1. Ba₄Pt₄ZnCd₃ [Imm2]: r²SCAN density of states within about 0.4 eV of the Fermi level 0.434 states/eV per atom, highest zone-centre vibration of the computed cell 161.4 cm⁻¹, energy of mixing from BaPtZn and BaPtCd in the P63/mmc structure 4.782 meV/atom
2. Ba₆Se₃Te₂S [C2/m]: MACE-MPA-0 (machine-learned potential) shear modulus (Hill average) 21.50 GPa, Young's modulus (Hill average) 53.74 GPa, highest zone-centre vibration of the computed cell 166.8 cm⁻¹, energy of mixing from Ba2SeTe and Ba2SeS in the P4/mmm structure -1.007 meV/atom, Poisson's ratio (Hill average) 0.250, longitudinal speed of sound in a polycrystal 3.665 km/s
3. Cs₂AuH [R3̄m]: GGA-PBEsol lowest optical phonon at the zone centre (negative if imaginary) 41.81 cm⁻¹, mean electronic relative permittivity 4.052, long-wavelength refractive index (mean over directions) 2.013
4. H₄PbNCl₃ [R3], pressurized to 12 GPa: LDA mean electronic relative permittivity 4.456, long-wavelength refractive index (mean over directions) 2.111, birefringence (extraordinary less ordinary index) -0.092
5. SnGe₂As₃ [Cm]: r²SCAN+D3(BJ) hole mass (harmonic mean over directions) 0.383 m_e, highest zone-centre vibration of the computed cell 290.4 cm⁻¹, energy of mixing from GeAs and SnAs in the C2/m structure 16.20 meV/atom
6. Ta₂P₃ [P6̄m2], lattice parameters set to Mo₂P₃ values: WC density of states within about 0.2 eV of the Fermi level 0.604 states/eV per atom
7. Sc₄AsSb₃ [Cmmm]: r²SCAN (remark: without LO-TO splitting) highest zone-center phonon 266 cm-1
8. SnGe₅Si₂ [Cmm2], (001) biaxial strain, ε = +1.5%: GGA-PBEsol volume 23.8 Å³/atom
9. CsAlF4 [P4/mmm]: GGA-PBEsol lowest optical phonon at the zone centre (negative if imaginary) 80.15 cm⁻¹
10. bismuth oxyselenide [I4/mmm]: LDA volume 17.7 Å³/atom [lab value: volume = 18.49 Å³/atom (diffraction)]
11. As₂Sb₂S₃ [R3̄m]: LDA lowest optical phonon at the zone centre (negative if imaginary) 34.90 cm⁻¹
12. Si₃GeSn₂ [P3m1], (0001) in-plane biaxial strain of -2.25%, no out-of-plane cell relaxation: r²SCAN energy relative to the unstrained cell 14.73 meV/atom, mean in-plane stress, positive in tension -4.290 GPa